Calculated properties

r²SCAN predicts that orthorhombic WReB4 (Pmma, orthorhombic) has a formation enthalpy of -0.41 eV per atom.
r²SCAN predicts that cubic Mn6IrGe (Fm-3m, cubic) has a formation enthalpy of -0.21 eV per atom.
Measurements on LiAlO2 (P41212) find a formation enthalpy of -1190 kJ/mol (298 K, Kubaschewski's thermochemical tables). r²SCAN predicts that orthorhombic LiAlO2 (Pmmn, orthorhombic) has a formation enthalpy of -2.94 eV per atom.
r2SCAN+rVV10 predicts that ThSeS (P21/m) has a formation enthalpy of -2.24 eV per atom.
GGA-PBE gives hexagonal Y7Pt3 (P63mc, hexagonal) a formation enthalpy of -0.83 eV per atom.
r²SCAN predicts that tetragonal Mg2Pt2Pb (P4/mbm, tetragonal) has a formation enthalpy of -0.59 eV per atom.
HSE gives orthorhombic Rb2CdO2 (Pbcn, orthorhombic) a formation enthalpy of -1.05 eV per atom.
r2SCAN+rVV10 gives hexagonal NaCaBi (P63/mmc, hexagonal) a formation enthalpy of -0.83 eV per atom.
r2SCAN+rVV10 gives tetragonal TlCu2PdO4 (I4/mmm, tetragonal) a formation enthalpy of -0.74 eV per atom.
GGA-PBE predicts that orthorhombic Na2AuBi (Cmcm, orthorhombic) has a formation enthalpy of -0.38 eV per atom.
Measurements on Si2O3(OH)2 (phase not stated) find a formation enthalpy of -499.2 kcal/mol (298 K). r2SCAN+rVV10 gives monoclinic Si2O3(OH)2 (P21, monoclinic) a formation enthalpy of -2.35 eV per atom.
r²SCAN gives Mn2Co3NiGe2 (Pn-3m) a formation enthalpy of -0.29 eV per atom.
r²SCAN gives hexagonal TaWB6 (P63/mmc, hexagonal) a formation enthalpy of -0.39 eV per atom.
r²SCAN predicts that tetragonal MgAl2Te4 (I-4, tetragonal) has a formation enthalpy of -0.72 eV per atom.
r²SCAN predicts that tetragonal YbCuP (I41md, tetragonal) has a formation enthalpy of -1.02 eV per atom.
When KO2 (I4/mmm) is measured, the formation enthalpy is -284.6 kJ/mol (298 K). r2SCAN+rVV10 gives KO2 (Immm) a formation enthalpy of -1.00 eV per atom.
GGA-PBE predicts that hexagonal KSb(BF4)F3 (P63, hexagonal) has a formation enthalpy of -2.71 eV per atom.
r2SCANh gives rhombohedral LuSBr (R-3m, rhombohedral) a formation enthalpy of -2.17 eV per atom.
GGA-PBE gives CsCl-type GdZn a formation enthalpy of -0.36 eV per atom.
GGA-PBE gives tetragonal BaEuSc2O5 (P4/mmm, tetragonal) a formation enthalpy of -3.17 eV per atom.
r²SCAN predicts that tetragonal Cs2Li4Te3 (I4/mmm, tetragonal) has a formation enthalpy of -1.22 eV per atom.
r²SCAN predicts that tetragonal Cs4Rb3Ni2F11 (I4/mmm, tetragonal) has a formation enthalpy of -2.74 eV per atom.
r2SCAN+rVV10 predicts that MgCrV2O6 (R3) has a formation enthalpy of -2.71 eV per atom.
r2SCAN+D3 predicts that orthorhombic YOBr (Cmcm, orthorhombic) has a formation enthalpy of -3.25 eV per atom.